DFT results

crystal, space group, system, theory, remark, atomic volume [Å³/atom], experiment
triclinic Sn2Te3, "P1, no. 1", +0.5% isotropic strain within the (001) plane, PET-OMat-S (machine-learned potential), -, 34.5, -
tetragonal FeTa2Si2, "P4/mbm, no. 127", P = 2 GPa, r²SCAN, -, 14.0, -
trigonal ZrP2O6H2, "P-3m1, no. 164", -, r²SCAN+D3(BJ), -, 12.3, volume 12.89 Å³/atom (diffraction)
orthorhombic Ti5Cu6W, "Cmmm, no. 65", -, HSE06, -, 14.3, -
tetragonal SnAlPt2Ca, "P4/nmm, no. 129", -, vdW-DF3-opt2, -, 20.2, -
MoNi4, I4/m, -1.5% uniaxial strain along [110], PET-OMat-S (machine-learned potential), -, 11.6, unstrained MoNi4 (I4/m): volume 11.66 Å³/atom (diffraction)
trigonal GaNiTlF6, "P312, no. 149", -, r²SCAN, -, 15.9, -
triclinic CuAg2GeSe2Te2, "P1, no. 1", -, PBEsol, -, 26.4, -
cubic HgCs, "Pm-3m, no. 221", -, r²SCAN, -, 46.2, -
Ba5Ga5Si, P-6m2, -, PET-OMAD-S (machine-learned potential), -, 28.7, -
rhombohedral SnRaCl6, "R-3, no. 148", -, MS1, -, 28.5, -
trigonal Hf2NaN3, "P-3m1, no. 164", -, r²SCAN, -, 12.5, -
CdMgSeTe, R3m, -, HSE06, -, 30.9, -
rhombohedral NbCr3Cu2S8, "R-3m, no. 166", -, SevenNet-0 (machine-learned potential), -, 17.7, -
tetragonal NbTiAs, "P4/nmm, no. 129", -, HISS, -, 16.0, -
orthorhombic Au5Cr3, "Cmmm, no. 65", P = 6 GPa, HSE06, not the ground state, 16.6, -
C14 Mn2Zr, -, non-spin-polarized, PBEsol, -, 13.7, -
cubic Hf4O, "Pm-3m, no. 221", -, MACE-MPA-0 (machine-learned potential), -, 18.0, -
BaReF6, R-3m, -, SevenNet-0 (machine-learned potential), -, 15.5, -
cubic InFe4Ti, "F-43m, no. 216", +0.8% isotropic strain within the (111) plane, PBEsol, doubtful, 12.9, -
monoclinic AuAgNi2Se8, "C2/m, no. 12", -, PBEsol, -, 19.5, -
trigonal AlTa2Zr3C2, "P3m1, no. 156", -, PBEsol, -, 16.2, -
hexagonal SnPdU, "P63/mmc, no. 194", -, PBEsol, -, 19.8, -
rhombohedral In2Ga2Co3, "R-3m, no. 166", -, r²SCAN, -, 14.8, -
cubic CdZnAgPd, "F-43m, no. 216", -, optB88-vdW, -, 17.2, -
rhombohedral Ni3PO7, "R3m, no. 160", -, PBEsol, not the ground state; doubtful, 10.5, -
cubic CuSi2, "Fm-3m, no. 225", -, SCAN, -, 14.7, -
tetragonal PdSi3P4, "I-42m, no. 121", -, SG4, -, 17.9, -
tetragonal AlInB2Sb4, "I-42m, no. 121", -, LAK, -, 25.9, -
PbFBr, Cmcm, started as P21/m, rVV10, -, 27.2, PbFBr (P4/nmm): volume 22.10 Å³/atom (diffraction)
trigonal GaInP2, "P3m1, no. 156", +1.5% isotropic strain within the (0001) plane, PBEsol, -, 23.3, -
kesterite CZTSe, "I-4, no. 82", -, PBEsol, -, 22.7, Cu2ZnSnSe4 (I-42m): volume 22.93 Å³/atom (diffraction)